Calculated properties

| formula | space group | system | theory | result | expt. |
|---|---|---|---|---|---|
| NaTaS$_2$ | No. 187 | - | r²SCAN | mean atomic volume 17.7 Å^3/atom | - |
| FeO$_2$ | No. 14 | - | r²SCAN+U | formation energy -1.21 eV per atom | - |
| PbThF$_6$ | No. 88 | - | r²SCAN+rVV10 | calculated density 7.22 g/cm3; energy relative to the most stable decomposition products 166 meV/atom; cohesion energy 5.44 eV per atom | - |
| Cd$_4$OF$_6$ | No. 215 | - | r²SCAN | formation energy -2.12 eV per atom | - |
| CrV$_3$CN$_3$ | No. 187 | without spin polarization | PBE | formation energy -0.80 eV per atom | - |
| Cs$_2$Cd$_3$Nb$_2$S$_9$ | No. 1 | gap: G0W0, wavelength: 589, thickness: 500 | G0W0 from r²SCAN | calculated target G0W0 bandgap for the scissors-shifted spectrum 3.59 eV | - |
| ordered LiMg$_{0.5}$Cd$_{0.5}$Bi | No. 115 | - | r²SCAN+rVV10 | magnetic moment per atom 0.00 μ_B/atom | - |
| Tm$_3$Lu$_3$AuBi$_2$ | No. 189 | - | r²SCAN | shear modulus μ 32 GPa; Young's modulus (Y) 84 GPa | - |
| Ti3IrN | Pm-3m | - | r²SCAN | mean atomic volume 13.4 Å^3/atom | - |
| K$_2$CuAuCl$_6$ | No. 12 | - | r²SCAN+rVV10 | calculated density 3.68 g/cm3; energy relative to the most stable decomposition products 14 meV/atom; cohesion energy 3.08 eV per atom | - |
| Sr3FeO4Cl | P4/nmm | - | r²SCAN | calculated minimum direct band gap 1.99 eV | - |
| Li$_4$CoRuO$_6$ | No. 5 | - | r²SCAN+U | J$_s$ 0.00 T; energy by which FM order is favored over the best competing order -7 meV per magnetic atom | - |
| NiVCl6 | R-3 | - | r²SCAN+rVV10 | mean atomic volume 20.0 Å^3/atom | - |
| La$_2$GeTe | No. 166 | - | PBE | calculated density 6.05 g/cm3; energy relative to the most stable decomposition products -53 meV/atom; cohesion energy 4.93 eV per atom; DOS at the Fermi level 0.15 per eV per atom | - |
| AlO(OH) | No. 160 | - | r²SCAN+rVV10 | mean atomic volume 7.8 Å^3/atom | AlO(OH) (Pnma): volume = 7.38 Å³/atom (diffraction) |
| Mn$_2$Rh$_2$Ir | No. 139 | - | PBE | largest atom-resolved magnetic moment 2.77 μB; J$_s$ 0.00 T; abs((N_↑ − N_↓)/(N_↑ + N_↓)) at E$_F$ 0.0 %; energy by which FM order is favored over the best competing order -378 meV per magnetic atom | - |
| Gd$_6$PdAl$_2$ | No. 71 | - | r²SCAN | mean atomic volume 27.7 Å^3/atom | - |
| K2NiF4-type Ca$_2$SiO$_4$ | - | - | HSE06 | magnetic moment per atom 0.00 μ_B/atom | - |
| Au$_3$InCl$_6$ | No. 148 | - | HSEsol | magnetic moment per atom 0.00 μ_B/atom | - |
| K$_2$C$_3$O$_7$ | No. 1 | - | r²SCAN | calculated density 2.15 g/cm3; cohesion energy 5.34 eV per atom | - |
| SmTc2 | P63/mmc | - | PBE | mean atomic volume 19.0 Å^3/atom | - |
| CrMnBe$_4$ | No. 216 | - | r²SCAN | calculated density 4.32 g/cm3; cohesion energy 3.85 eV per atom; DOS at the Fermi level 0.63 per eV per atom | - |
| TiNiSi | F-43m | compare: structure | PBEsol | V$_0$ (PBEsol) 13.99 Å^3/atom; E$_f$ (PBEsol) -0.819 eV per atom | TiNiSi (Pnma): volume = 13.19 Å³/atom (diffraction) |
| Ta4WReTe2 | P4mm | - | r²SCAN+rVV10 | mean atomic volume 19.6 Å^3/atom | - |